Computed values

crystal & symmetry & case & theory & remark & volume [Å^3/atom] & observed \\
\hline
vanadium digermanide (VGe2) & I4/mmm, #139 & - & HSE06 & - & 14.3 & - \\
IrCuZnAl & I-4m2 & - & r2SCAN+SOC & - & 13.2 & - \\
GaAlPt5 & P4/mmm, #123 & - & PET-OMat-S (machine-learned potential) & - & 16.0 & - \\
monoclinic diarsenic tritelluride & - & - & r2SCAN+D3(BJ)+SOC & - & 29.1 & volume 28.47 Å³/atom (diffraction) \\
Ni3CoLa4Ca2 & Cm, #8 & (001)-plane biaxial strain: +1% & HSE06 & - & 26.9 & - \\
InSn & P4/mmm & - & TPSS & - & 26.7 & - \\
PbSiN2 & I-42d & - & r2SCAN & - & 13.6 & - \\
SnMgP2 & I-42d, #122 & - & HSE06 & - & 24.9 & - \\
Ta5As2P3 & P-6m2 & - & PBEsol & - & 16.1 & - \\
W2VHf & Cmmm, #65 & - & HSE06 & - & 16.3 & - \\
MgNbTi & Imm2, #44 & - & r2SCAN & - & 18.5 & - \\
LuPt2Si2 & I4/mmm & - & HSEsol & - & 16.4 & volume 16.67 Å³/atom (diffraction) \\
Hf2CrMn3 & R-3m & -1.5% uniaxial strain along [1-100] & r2SCAN & doubtful & 15.3 & - \\
ordered LaP0.5Sb0.5 & P4/mmm, #123 & - & LDA+U & - & 29.7 & - \\
MgCs2I2Cl2 & I4/mmm, #139 & -0.75% [100] uniaxial strain & r2SCAN & - & 37.3 & - \\
Bi2Ni & C2/m, #12 & +0.8% [001] uniaxial strain & HISS & - & 23.4 & - \\
Ag3Sb & Pmmn, #59 & (010)-plane biaxial strain: +1.5% & r2SCAN+SOC & - & 19.7 & unstrained Ag3Sb (Pmmn): volume 19.03 Å³/atom (diffraction) \\
PtPdCs4H4 & Cmmm, #65 & - & r2SCAN+SOC & - & 26.6 & - \\
Zn2MgO3 & I4/mmm, #139 & (001)-plane biaxial strain: +1.5% & r2SCAN & - & 9.8 & - \\
VAs4 & C2/c, #15 & - & PBEsol & - & 18.8 & - \\
niobium(II) sulfide (NbS) & P-6m2, #187 & - & PBEsol & - & 15.2 & volume 15.55 Å³/atom (diffraction) \\
ordered Mg0.4Hg0.6S0.2Te0.8 & R3m, #160 & - & vdW-DF-cx & - & 33.3 & - \\
Mo3Co & Immm, #71 & +1% [001] uniaxial strain & HSE06 & - & 14.7 & - \\
ordered InSbS1.5Te1.5 & R-3m, #166 & - & LDA & - & 25.4 & - \\
BaAg2SnS2Se2 & C2 & -1% biaxial strain in the (001) plane & PET-OMat-S+D3(BJ) (machine-learned potential) & - & 25.8 & - \\
Pb2Si3C4Ge & I-4m2 & - & r2SCAN & - & 15.2 & - \\
A15 Nb3Si & Pm-3n & - & PET-OMAD-S (machine-learned potential) & - & 16.2 & Nb3Si (Pm-3m): volume 18.79 Å³/atom (diffraction) \\
Al2W3 & P4/mbm, #127 & - & r2SCAN & - & 15.1 & - \\
half-Heusler RhScTe & - & - & TPSSh & - & 20.5 & - \\
ZrHf2CN2 & Fmmm, #69 & - & PBEsol & - & 11.8 & - \\
AlAuTi & I4mm, #107 & - & PET-OMAD-S (machine-learned potential) & - & 15.9 & - \\
Rb3LaBr6 & C2/m & - & r2SCAN & - & 43.1 & - \\